crystal, symmetry, theory, result, experiment
NbSeS, P63mc, LDA, volume 19 Å³ per atom, -
LiMoO3(OH)·H2O, P21, HSE06, calculated band gap 3.9 eV, -
niobium oxyphosphate, "C2/m, No. 12", r2SCAN, volume 13 Å³ per atom, NbO(PO4) (P4/n): volume 11.97 Å³/atom (diffraction)
BaSiS3, P-1, r2SCAN, formation energy -1.5 eV per atom, -
arsenic sulfoiodide, "P2₁/c, No. 14", "an independent-particle absorption spectrum (r²SCAN+D4, shifted to HSE06's gap)", electronic permittivity by independent particles 6.93; long-wave birefringence by independent particles 0.472; long-wave refractive index by independent particles 2.63; Abbe number 7.0; calculated height of the onset of absorption above the band gap 0.15 eV, -
Sb₂AsO₈P, "P2₁/m, No. 11", DD-r²SCANH with spin-orbit coupling, excess of the least direct gap over the band gap by DD-r2SCANH 0.10 eV, -
Sc2Re3Al, P63/mmc, r2SCAN, density 10.97 g/cm³; energy above competing phases -5 meV/atom; cohesive energy 6.15 eV/atom; states at Fermi level 0.62 per eV per atom, -
Hg₂CsAsI₂, "P-4m2, No. 115", r²SCAN+rVV10, formation energy -0.7 eV per atom, -